r2SCAN+rVV10 run on monoclinic PbCu2O2 in C2/c finished: shear modulus = 20 GPa, Young's modulus = 55 GPa
r²SCAN run on YRhSn in P-62m finished: shear modulus = 45 GPa, Young's modulus = 119 GPa
r²SCAN run on orthorhombic ordered Mg0.2Zn0.8O in Cmc21 finished: shear modulus = 44 GPa, Young's modulus = 119 GPa
r2SCAN+rVV10 run on orthorhombic Ca5Sn2As6 in Pbam finished: shear modulus = 21 GPa, Young's modulus = 55 GPa
GGA-PBEsol run on orthorhombic Y2Co2Zn in Immm finished: shear modulus = 38 GPa, Young's modulus = 102 GPa
r²SCAN run on hexagonal Hf3Cu4Si2 in P-62m finished: shear modulus = 90 GPa, Young's modulus = 228 GPa
r²SCAN run on tetragonal Na2Zn2O3 in P43212 finished: shear modulus = 33 GPa, Young's modulus = 87 GPa
r²SCAN run on rhombohedral NaZr3N4 in R-3m finished: shear modulus = 103 GPa, Young's modulus = 253 GPa
r2SCAN+rVV10 run on monoclinic LaBi3Ti3O12 in Pc finished: shear modulus = 62 GPa, Young's modulus = 155 GPa
GGA-PBEsol run on tetragonal BaLaO in P4/nmm finished: shear modulus = 13 GPa, Young's modulus = 33 GPa
r²SCAN run on Y2InS in P63/mmc finished: shear modulus = 40 GPa, Young's modulus = 102 GPa
r2SCAN+rVV10 run on rhombohedral NaCu4As2 in R-3m finished: shear modulus = 23 GPa, Young's modulus = 63 GPa
r²SCAN run on MnP-type RuP finished: shear modulus = 101 GPa, Young's modulus = 261 GPa
r2SCAN+rVV10 run on tetragonal AgCu2SbS4 in I-42m finished: shear modulus = 20 GPa, Young's modulus = 56 GPa
r2SCAN+U run on La2CoO4 in P42/ncm finished: shear modulus = 40 GPa, Young's modulus = 109 GPa
r²SCAN run on Ac2HgO2 in I4/mmm finished: shear modulus = 20 GPa, Young's modulus = 53 GPa
r²SCAN run on orthorhombic VW2MnB4 in Pmm2 finished: shear modulus = 215 GPa, Young's modulus = 521 GPa
r²SCAN run on rhombohedral MnCo2Ga4 in R-3m finished: shear modulus = 69 GPa, Young's modulus = 179 GPa
r²SCAN run on trigonal BaBAsO5 in P3121 finished: shear modulus = 44 GPa, Young's modulus = 113 GPa
r²SCAN run on orthorhombic Pm6CdIn5 in Immm finished: shear modulus = 26 GPa, Young's modulus = 67 GPa
r²SCAN run on C54 TiSi2 in Fddd finished: shear modulus = 122 GPa, Young's modulus = 288 GPa [experimental value: shear modulus = 115 GPa, Young's modulus = 278.1 GPa (single crystal, Hill average of Nakamura's measured elastic constants)]
r²SCAN run on CdZnSb2 in P212121 finished: shear modulus = 26 GPa, Young's modulus = 67 GPa
r²SCAN run on monoclinic ordered Hf0.5Zr0.5O2 in P21 finished: shear modulus = 112 GPa, Young's modulus = 287 GPa
r2SCAN+rVV10 run on rhombohedral PbSb2Te4 in R-3m finished: shear modulus = 22 GPa, Young's modulus = 54 GPa
r2SCAN+D4 run on trigonal CdSb4Te7 in P-3m1 finished: shear modulus = 17 GPa, Young's modulus = 43 GPa
r²SCAN run on orthorhombic Rb6Si10O23 in Amm2 finished: shear modulus = 31 GPa, Young's modulus = 73 GPa
r²SCAN run on tetragonal SrLaCd in I4/mmm finished: shear modulus = 12 GPa, Young's modulus = 31 GPa
r²SCAN run on NdGaO3 in Pnma finished: shear modulus = 90 GPa, Young's modulus = 232 GPa [experimental value: shear modulus = 92.4 GPa (77 K, ultrasonic elastic constants)]
r²SCAN run on monoclinic NaNb3O8 in P21/c finished: shear modulus = 57 GPa, Young's modulus = 144 GPa
r2SCAN+rVV10 run on monoclinic Hf2(PO4)2(SeO4) in Pc finished: shear modulus = 38 GPa, Young's modulus = 89 GPa
r2SCAN+rVV10 run on rhombohedral Sr3Pt2 in R-3 finished: shear modulus = 19 GPa, Young's modulus = 49 GPa
r²SCAN run on Nd2Pt3Sn5 in Cmc21 finished: shear modulus = 44 GPa, Young's modulus = 115 GPa